Simulation summary

r2SCAN+rVV10 predicts that Cd2Zn2Te3Se [No. 5] (remark: without LO-TO splitting) has an ω_max(Γ) of 203 cm^-1.
r2SCAN+rVV10 predicts that HfTeS4 [No. 10] (remark: has imaginary modes; without LO-TO splitting) has an ω_max(Γ) of 323 cm^-1.
r2SCAN+rVV10 predicts that BaZnCl4 [Pbcn] (remark: without LO-TO splitting) has an ω_max(Γ) of 304 cm^-1.
r²SCAN gives Y2Te4O11 [C2/c] (remark: without LO-TO splitting) an ω_max(Γ) of 789 cm^-1.
r²SCAN predicts that orthorhombic SrNbO3 (remark: without LO-TO splitting) has an ω_max(Γ) of 727 cm^-1.
r²SCAN predicts that SrNi2Al9 intermetallic [No. 191] (remark: without LO-TO splitting) has an ω_max(Γ) of 460 cm^-1.
r²SCAN gives Cs2As2OF10 [No. 11] (remark: has imaginary modes; without LO-TO splitting) an ω_max(Γ) of 847 cm^-1.
r²SCAN predicts that CaLaMgNbO6 [No. 8] (remark: without LO-TO splitting) has an ω_max(Γ) of 775 cm^-1.
r²SCAN gives BaCaPb intermetallic [No. 62] (remark: without LO-TO splitting) an ω_max(Γ) of 167 cm^-1.
r2SCAN+rVV10 predicts that Cs2RhOCl5 [Cmcm] (remark: without LO-TO splitting) has an ω_max(Γ) of 780 cm^-1.
r2SCAN+U predicts that V3O7 [C2/c] (remark: without LO-TO splitting) has an ω_max(Γ) of 1095 cm^-1.
r2SCAN+rVV10 predicts that cesium cadmium phosphide (CsCd4P3) [No. 123] (remark: without LO-TO splitting) has an ω_max(Γ) of 272 cm^-1.
r²SCAN predicts that Cs2U3O8(TeO3)2 [No. 2] (remark: without LO-TO splitting) has an ω_max(Γ) of 845 cm^-1.
r2SCAN+rVV10 gives SO2 [Aea2] (remark: without LO-TO splitting) an ω_max(Γ) of 1316 cm^-1. When it is measured, the highest zone-centre phonon is 1322 cm⁻¹ (infrared absorption).
r2SCAN+rVV10 predicts that barium zirconium sulfide (BaZrS3) [No. 9] (remark: has imaginary modes; without LO-TO splitting) has an ω_max(Γ) of 372 cm^-1.
r²SCAN gives Ag4HgSi2S7 [No. 9] (remark: without LO-TO splitting) an ω_max(Γ) of 567 cm^-1.
r²SCAN predicts that hexagonal perovskite Ba5Ta4O15 (remark: without LO-TO splitting) has an ω_max(Γ) of 863 cm^-1.
r2SCAN+U gives Mg2FeTeO6 [No. 1] (remark: without LO-TO splitting) an ω_max(Γ) of 691 cm^-1.
r²SCAN gives Tutton salt Tl2Mg(SeO4)2·6H2O (remark: without LO-TO splitting) an ω_max(Γ) of 3491 cm^-1.
r²SCAN gives SrYAgSeS2 [Cmcm] (remark: without LO-TO splitting) an ω_max(Γ) of 277 cm^-1.
r2SCAN+rVV10 predicts that silver copper vanadium telluride (Ag2CuVTe4) [No. 111] (remark: without LO-TO splitting) has an ω_max(Γ) of 276 cm^-1.
r²SCAN gives mercury manganese sulfide (HgMnS2) [No. 166] (remark: has imaginary modes; without LO-TO splitting) an ω_max(Γ) of 377 cm^-1.
r²SCAN gives YAuOTe [No. 129] (remark: has imaginary modes; without LO-TO splitting) an ω_max(Γ) of 478 cm^-1.
r2SCAN+rVV10 predicts that K2AgSb [Cmcm] (remark: without LO-TO splitting) has an ω_max(Γ) of 195 cm^-1.